DFT results

According to vdW-DF-cx, CaO2PbS2Zn2 [P3m1, #156] has an electron effective mass of 0.29 electron masses.
At the r2SCAN0 level, vacancy-ordered double perovskite cesium tellurium bromide [Fm-3m, #225] (under uniaxial strain of +1.5% in the [001] direction) shows a theoretical band gap of 3.58 eV. When unstrained Cs2TeBr6 (Fm-3m) is measured, the optical gap is 2.2 eV (optical).
At the HSE06 hybrid DFT level, Br4Cs2H2S [I4/mmm, #139] shows a theoretical band gap of 1.38 eV.
According to PBE0, AgMnO2 [P-1, #2] has a largest spin moment on one atom of 3.732 μB.
At the r2SCAN meta-GGA level, Al5Bi2PSb2 [I-4m2, #119] shows a theoretical smallest direct gap of 0.708 eV.
According to r2SCAN+rVV10, PdS2V [P-6m2, #187] has a volume of 15.7 Å³ per atom.
At the HSE06 hybrid DFT level, LuAg4 [I4/m] shows a theoretical band gap of 0.00 eV.
At the MACE-MPA-0 (machine-learned potential) level, In3LaMgPt [Pmma, #51] ((001) biaxial strain, ε = -1.5%) shows an energy relative to the unstrained cell of 3.763 meV/atom and a mean in-plane stress, positive in tension of -1.730 GPa.
At the rVV10 level, Se2SnTe2Zr [P2/m, #10] shows a bulk modulus of 32 GPa.
According to MACE-MPA-0 (machine-learned potential), Cr6GaGe [Pm-3, #200] ((001) biaxial strain, ε = -1.2%) has an energy relative to the unstrained cell of 5.266 meV/atom and a mean in-plane stress, positive in tension of -5.907 GPa.
According to r2SCAN meta-GGA, CaZnC2O6 [R-3] (remark: without LO-TO splitting) has a highest zone-center phonon of 1426 cm⁻¹.
At the PET-OMAD-S (machine-learned potential) level, AlAsGa6Sb6 [R3m, #160] shows a bulk modulus of 50 GPa.
According to r2SCAN meta-GGA, AgCoCu3 [R3m, #160] ((0001) biaxial strain, ε_∥ = -3%, ε_⊥ = 0) has a magnetic moment of 0.36 μB per atom.
According to DFT-LDA, Ga2S2Te [R-3m] has a formation energy of -0.56 eV per atom.
According to r2SCAN meta-GGA, FePdPt2Ni4 [P-4m2] (at 6 GPa) has a magnetic moment of 0.91 μB per atom.
At the LAK level, Hg3PbTe4 [R3m, #160] (remark: doubtful: it includes the strain energy of another functional's geometry) shows a formation energy of -0.08 eV per atom.